DFT results

According to GGA-PBEsol, a (100)-oriented film of SnNa3 (with a thickness of about 10 Å) has a unit-cell parameter a of 4.800 Å, a unit-cell edge length b of 9.512 Å, a mean nearest-neighbor separation of 3.194 Å and a vertical height h between the lowest and highest atoms of 7.674 Å.
According to GGA-PBEsol, half-Heusler MnNiSb has a unit-cell parameter a of 5.820 Å, a theoretical density of 7.933 g/cc, a mean nearest-neighbor separation of 2.520 Å and a shortest interatomic distance of 2.520 Å. In the lab, it shows a = 5.915 Å (MgAgAs type) and a density of 7530 kg/m³, or 7.53 g/cm³ (C1_b half-Heusler).
According to rVV10, MoSeTe in P-6m2 has a unit-cell parameter a of 3.474 Å and a lattice parameter c of 13.66 Å.
According to GGA-PBE, a (110)-oriented film of InSb (with a thickness of about 9 Å) has a unit-cell parameter a of 4.687 Å, a unit-cell edge length b of 6.629 Å, a mean nearest-neighbor separation of 2.857 Å and a vertical height h between the lowest and highest atoms of 7.670 Å.
At the r²SCAN level, Al2InSbAs2 in Imm2 shows a unit-cell parameter a of 4.209 Å, a unit-cell edge length b of 4.237 Å, a lattice parameter c of 17.94 Å, a theoretical density of 4.571 g/cc, a mean nearest-neighbor separation of 2.544 Å and an average distance from Al to its 4 nearest neighbors of 2.535 Å.
According to GGA-PBEsol, N-site C (next to 1 Ge) in MgGeN2 in P3m1 (biaxially strained by +1.6% in the ordered crystal's own (0001) plane, 1 out of 18) has a unit-cell parameter a of 3.260 Å, a lattice parameter c of 5.367 Å, an average distance from the dopant site to its nearest neighbor of 1.829 Å and a volumetric strain based on volume per atom of 0.767 %.
At the GGA-PBEsol level, WMoO6 in P4mm shows a unit-cell parameter a of 5.284 Å and a lattice parameter c of 3.987 Å.
At the GGA-PBEsol level, Al3AsSb2 in P3m1 shows a unit-cell parameter a of 4.241 Å and a lattice parameter c of 10.40 Å.
According to GGA-PBE, rock-salt PbSe in Fm-3m has a unit-cell parameter a of 6.214 Å. Experimentally, PbSe (Fm-3m) has a = 6.117 Å (NaCl type, 300 K).
At the rVV10 level, GeSc2Se2Te2 in R3m shows a unit-cell parameter a of 3.991 Å and a lattice parameter c of 41.37 Å.
At the r²SCAN level, Ti-site Ta (site 2 of 3) in NbTi3C2 in Imm2 (x_Ta = 8.33%) shows a unit-cell parameter a of 6.103 Å, a unit-cell edge length b of 6.134 Å, a lattice parameter c of 8.659 Å, an average distance from the impurity site to the 3 nearest atoms of 2.145 Å and a volumetric strain based on volume per atom of 0.033 %.
According to GGA-PBE, Al2W3Ti3C4 in P-3m1 has a unit-cell parameter a of 3.027 Å and a lattice parameter c of 18.74 Å.
At the r²SCAN level, Ga3PO7 in R3m shows a unit-cell parameter a of 7.904 Å and a lattice parameter c of 6.739 Å. As measured, it has a = 7.897, c = 6.757 Å (293 K, diffraction).
According to GGA-PBE, Cu-site Zn in C15 CuBe2 (substituted fraction x = 1/8) has a unit-cell parameter a of 6.027 Å, an average distance from the impurity site to the 16 nearest atoms of 2.547 Å and a volumetric strain based on volume per atom of 1.079 %.
At the GGA-PBEsol level, TaHfCN in R3m shows a unit-cell parameter a of 3.163 Å, a lattice parameter c of 15.54 Å, a theoretical density of 14.26 g/cc, a mean nearest-neighbor separation of 2.219 Å and a shortest interatomic distance of 2.193 Å.
According to GGA-PBEsol, Zr3HfO8 in Pmm2 has a unit-cell parameter a of 3.579 Å, a unit-cell edge length b of 7.156 Å and a lattice parameter c of 5.164 Å.